Computed values

Formula, Symmetry, System, Theory, Remark, Result, experimental value
stannite Cu₂HgGeS₄, #121, biaxially strained by -0.5% in the (110) plane, DFT (PBEsol), -, volume per atom 19 Å³ per atom, unstrained Cu2HgGeS4 (I-42m): volume = 19.84 Å³/atom (diffraction)
Pd₂P₄SO₁₁, #3, -, WC, doubtful: it includes the strain energy of another functional's geometry, mixing enthalpy with respect to Pmna PdP₂O₆ and Pmna PdP₂S₆ 47.13 meV per atom, -
CuAg₃, #187, -, HSE06 hybrid DFT, without LO-TO splitting, highest Γ-point phonon frequency 175 1/cm, -
CaBi₂O₆, #162, -, DFT (PBEsol), -, low-frequency dielectric constant 12, -
CsNaLiF₃, #107, -, r2SCAN+D3(BJ)-ATM, -, mean electronic dielectric constant ε∞ 2.181; mean long-wavelength refractive index 1.477; birefringence (ne − no) 0.000, -
BaSr₂CoSi₂O₈, #164, -, rigid-ion Morse (force field), -, bulk modulus 88 GPa, -
CaHP, Pnma, -, r2SCAN meta-GGA, -, lowest zone-center optical phonon frequency (negative if imaginary) 107.5 1/cm, -
C₂MgN₂S₂, #14, -, DFT-LDA, doubtful: it includes the strain energy of another functional's geometry, formation energy per atom -0.2 eV/atom, -
LuAuO₂, #194, -, r2SCAN+D3(BJ), -, me* 0.61 m_e, -
Rb₂YScSe₃S, #6, -, HSE06 hybrid DFT, -, maximum zone-centre vibrational frequency of the computational cell 268.5 1/cm; mixing enthalpy with respect to P2/m Rb₂YScSe₄ and P2/m Rb₂YScS₄ 1.533 meV per atom, -
MnGaGe, P4/nmm, "-2.4% uniaxial strain along [100], other dimensions held", HSE06 hybrid DFT, doubtful, elastic strain energy 3.840 meV per atom; uniaxial stress (tension positive) -2.941 GPa, -
BaCaCuAl, #160, -, r2SCAN meta-GGA, -, bulk resistivity at room temperature 68 micro-ohm cm, -